Computed values

r2SCAN predicts that tetragonal GaGeMn [P4/nmm, No. 129] (uniaxially strained by -2.4% along [100], zero transverse strain) has a net magnetic moment μ of 0.97 μB/atom. Experimentally, unstrained GaGeMn (P4/nmm) has a saturation moment per atom of 0.5533 μB (4.2 K, saturation magnetization).
PBEsol predicts that orthorhombic CoFePt [Imm2, No. 44] has a net magnetic moment μ of 1.58 μB/atom.
r2SCAN predicts that Pb2Fe2OS2F2 [I4/mmm] (-2% biaxial strain in the (001) plane) has a net magnetic moment μ of 0.89 μB/atom.
PBEsol predicts that trigonal C2Mn3Sn2V [P3m1, No. 156] has a net magnetic moment μ of 0.70 μB/atom.
MS0 predicts that monoclinic Hf2S4Se4TaV [C2/m, No. 12] has a net magnetic moment μ of 0.17 μB/atom.
PBEsol gives fct iron platinum (P = 3 GPa) a net magnetic moment μ of 1.59 μB/atom. Measurements on FePt (P4/mmm) at ambient pressure find a net moment of 1.7 μB/atom.
PBEsol+SOC predicts that cesium sodium iron chloride double perovskite [Fm-3m, No. 225] has a net magnetic moment μ of 0.50 μB/atom.
HSE06 gives Ba2CuAuO4 [P4/mmm] (-1% biaxial strain in the (100) plane) a net magnetic moment μ of 0.00 μB/atom.
WC gives monoclinic ordered MnS0.8Se0.2 [Cm, No. 8] (remark: not the ground state) a net magnetic moment μ of 2.49 μB/atom.
BLYP predicts that tetragonal Ni4Pt [I4/m, No. 87] (under uniaxial strain of -4.5% in the [110] direction) has a net magnetic moment μ of 0.56 μB/atom.
r2SCAN gives orthorhombic CoGe4La2Mn3 [C222, No. 21] a net magnetic moment μ of 1.33 μB/atom.
HSE06 gives stannite-type CuMn2InSe4 [I-42m] (-2.25% biaxial strain in the (001) plane) a net magnetic moment μ of 0.00 μB/atom.
PBEsol+SOC gives B2 CoFe a net magnetic moment μ of 2.24 μB/atom. Experimentally, it has a saturation moment per atom of 2.4 μB (nearly complete atomic order).
PBEsol predicts that rhombohedral Mg2NbO6Ti [R3, No. 146] has a net magnetic moment μ of 0.10 μB/atom.
LDA+SOC predicts that MoSnO2 [C2/m] has a net magnetic moment μ of 0.00 μB/atom.
PBEsol+SOC predicts that monoclinic ordered Co5Si0.5Ge0.5 [C2/m, No. 12] has a net magnetic moment μ of 1.05 μB/atom.
HSE06 gives tetragonal Ag2InScTi2 [I4mm, No. 107] a net magnetic moment μ of 0.53 μB/atom.
WC predicts that cubic Cu3V [Pm-3m, No. 221] has a net magnetic moment μ of 0.74 μB/atom.
AM05 predicts that AuCoPd2As2 [P-4m2] has a net magnetic moment μ of 0.24 μB/atom.
HSE06 predicts that trigonal F2LiMn3S4 [P-3m1, No. 164] (under uniaxial strain of +1% in the [11-20] direction) has a net magnetic moment μ of 1.20 μB/atom.
PBEsol gives MnSn4 [Im-3m] a net magnetic moment μ of 0.66 μB/atom.
LDA predicts that hexagonal Ga2Mn [P6/mmm, No. 191] has a net magnetic moment μ of 0.00 μB/atom.
r2SCAN gives Hg2MnZnS2Se2 [P1] (+1.5% biaxial strain in the (001) plane) a net magnetic moment μ of 0.00 μB/atom.
r2SCAN+rVV10 gives orthorhombic AgCaGe2Mn [F222, No. 22] a net magnetic moment μ of 0.81 μB/atom.
r2SCAN gives cubic CoMn2Sn [F-43m, No. 216] (under uniaxial strain of +2.4% in the [111] direction) a net magnetic moment μ of 2.25 μB/atom. When unstrained CoMn2Sn (F-43m) is measured, the saturation moment per atom is 0.745 μB (polycrystal, 5 K, SQUID).
PBEsol gives Li2MnSnSe4 [I-4] (+3% biaxial strain in the (001) plane, other dimensions held) a net magnetic moment μ of 0.00 μB/atom.
rev-vdW-DF2+SOC gives hexagonal GeTi [P-6m2, No. 187] a net magnetic moment μ of 0.50 μB/atom.
HISS predicts that hexagonal CePdSb [P63/mmc, No. 194] has a net magnetic moment μ of 0.34 μB/atom. As measured, CePdSb (phase not stated) has a saturation moment per atom of 0.4 μB.
r2SCAN predicts that LiMgPdSn-type CoFeSiV has a net magnetic moment μ of 0.50 μB/atom. When CoFeSiV (alloy, Fm-3m) is measured, the saturation moment per atom is 0.525 μB (film, 10 K, saturation magnetisation).
HSE06 predicts that tetragonal InNdOSe2 [P4/nmm, No. 129] (P = 1.5 GPa) has a net magnetic moment μ of 0.60 μB/atom.
r2SCAN+rVV10 predicts that tetragonal AgAlNi2O4 [I-42m, No. 121] (lattice parameters set to AgZn2AlO4 values) has a net magnetic moment μ of 0.50 μB/atom.
HSE12s gives orthorhombic vanadium dioxide [Pnnm, No. 58] (lattice parameters set to MnO2 values) a net magnetic moment μ of 0.33 μB/atom.